First-principles data

Q: What does DFT-r2SCAN give for 9R-BaRuO3?
A: The density is 6.89 g/cm³, the energy above competing phases is -25 meV/atom, the cohesive energy is 5.41 eV/atom and the states at Fermi level is 0.19 per eV per atom.

Task: estimate the r2SCAN+rVV10 result for a (100)-oriented surface of orthorhombic Na2 O4 Pd3 in Immm.
Answer: semilocal ionisation energy 3.13 eV and semilocal electron affinity 2.52 eV

Task: estimate the r2SCAN+U+rVV10 result for the (-112) surface of LaNi2AsO6 in P1.
Answer: surface energy 1.1 J/m2

Q: What does G0W0@HSE06 give for orthorhombic As4 Se3 in Pnma (start: HSE06)?
A: The least direct gap by G0W0 from HSE06 is 2.62 eV and the excess of the least direct gap over the band gap by G0W0 from HSE06 is 0.00 eV.

Task: estimate the r2SCAN+rVV10 result for orthorhombic F4 Mg1 Pb1 in Cmc2_1.
Answer: energy of formation -3.2 eV/atom

Q: What does DFT-r2SCAN give for tetragonal Rh1 Zr3 in I-42m (treated as non-magnetic)?
A: The energy of formation is -0.4 eV/atom.

Q: What does DFT-r2SCAN give for tetragonal Fe1 Mn3 in P4/mmm?
A: The mean surface energy of the equilibrium shape is 2.027 J/m², the share of the equilibrium shape on its main form of face is 30 %, the flatness of the equilibrium shape is 1.02, the elongation of the equilibrium shape is 1, the sphericity of the equilibrium shape is 0.97 and the formation energy of a 5 nm particle is 0.255 eV per atom.

Q: What does DFT-r2SCAN give for a (10-1)-oriented surface of monoclinic Hf7 O16 Si1 in Pc?
A: The surface energy is 1.3 J/m2.

Task: estimate the DFT-HSE06 result for tetradymite (Bi2Te2S) in R-3m.
Answer: calculated least direct gap 0.80 eV and calculated band gap with spin-orbit coupling 0.16 eV
Experiment gives Bi2Te2S (R-3m) a band gap of 0.22 eV (polycrystal, from the Seebeck coefficient against temperature).

Task: estimate the the study of doping limits (r2SCAN+rVV10, against HSE06's band edges) result for monoclinic O5 Te2 in P2_1.
Answer: n-type doping limit below the conduction-band bottom 0.069 eV and p-type doping limit above the valence-band top 0.92 eV

Q: What does DFT-r2SCAN give for a (102)-oriented surface of tetragonal Cd2 Ge2 K1 in I4/mmm?
A: The work function is 3.4 eV.

Task: estimate the DFT-r2SCAN result for tetragonal Ge5 Mn3 in P-4n2.
Answer: density 7.28 g/cm³, energy above competing phases 151 meV/atom, cohesive energy 3.60 eV/atom and states at Fermi level 0.56 per eV per atom